Simulation summary

With r2SCAN, from the Fermi surface, we obtain for Bi2InO6 (P42/mnm) a directionally averaged Drude plasma energy of 2.59 eV.
With r2SCAN, from the Fermi surface, we obtain for Ta4GeSi7 (P6_222) a directionally averaged Drude plasma energy of 3.12 eV.
Calculations on YPdSi2 (Cmcm) with r2SCAN+rVV10, from the Fermi surface yield a directionally averaged Drude plasma energy of 4.09 eV.
Calculations on HfN (P63/mmc) with r2SCAN, from the Fermi surface yield a directionally averaged Drude plasma energy of 2.55 eV. When HfN (Fm-3m) is measured, the plasma energy is 8.09 eV (film, 295 K, Drude-Lorentz fit to published optical spectra).
With r2SCAN+rVV10, from the Fermi surface, we obtain for SrCa3Al2Ge2O12 (P-4m2) a directionally averaged Drude plasma energy of 2.53 eV.
With r2SCAN+rVV10, from the Fermi surface, we obtain for Ca6PdSi2 (P-62m) a directionally averaged Drude plasma energy of 1.52 eV.
Calculations on MoSi2-type ReSi2 with r2SCAN, from the Fermi surface yield a directionally averaged Drude plasma energy of 6.44 eV.
Calculations on YRhGe (Pnma) with r2SCAN, from the Fermi surface yield a directionally averaged Drude plasma energy of 3.04 eV.
Calculations on Ti4Ir3 (I4/mmm) with r2SCAN, from the Fermi surface yield a directionally averaged Drude plasma energy of 3.26 eV.
With r2SCAN, from the Fermi surface, we obtain for Sc3CCl3 (I4132) a directionally averaged Drude plasma energy of 1.80 eV.
Calculations on PtAu4H (R-3m) with r2SCAN+D4, from the Fermi surface yield a directionally averaged Drude plasma energy of 7.21 eV.
Calculations on CaNd2Te8Se2 (P-4m2) with r2SCAN, from the Fermi surface yield a directionally averaged Drude plasma energy of 7.04 eV.
With r2SCAN, from the Fermi surface, we obtain for LiAl3H (P4/nmm) a directionally averaged Drude plasma energy of 8.19 eV.
With r2SCAN, from the Fermi surface, we obtain for Ho6Ni2Ga (Immm) a directionally averaged Drude plasma energy of 1.82 eV.
With r2SCAN, from the Fermi surface, we obtain for Au5Si3 (Cmmm) a directionally averaged Drude plasma energy of 3.79 eV.
With r2SCAN+rVV10, from the Fermi surface, we obtain for HgSb2 (P-3m1) a directionally averaged Drude plasma energy of 5.72 eV.
Calculations on Sb2As (P-3m1) with r2SCAN+rVV10, from the Fermi surface yield a directionally averaged Drude plasma energy of 10.59 eV.
With r2SCAN, from the Fermi surface, we obtain for ScTi3Mo3 (R-3) a directionally averaged Drude plasma energy of 2.96 eV.
With r2SCAN, from the Fermi surface, we obtain for Ba2Ni2Cu (P-3m1) a directionally averaged Drude plasma energy of 3.03 eV.
Calculations on ScHfTe3 (P3m1) with r2SCAN, from the Fermi surface yield a directionally averaged Drude plasma energy of 2.92 eV.
With r2SCAN, from the Fermi surface, we obtain for Hf4CN3 (Pm-3m) a directionally averaged Drude plasma energy of 7.53 eV.
With r2SCAN, from the Fermi surface, we obtain for Ti5Sn3 (P6_3/mcm) a directionally averaged Drude plasma energy of 2.08 eV.
With r2SCAN+rVV10, from the Fermi surface, we obtain for TlTe (Fm-3m) a directionally averaged Drude plasma energy of 6.42 eV.
Calculations on LiGe (Cmcm) with r2SCAN, from the Fermi surface yield a directionally averaged Drude plasma energy of 6.34 eV.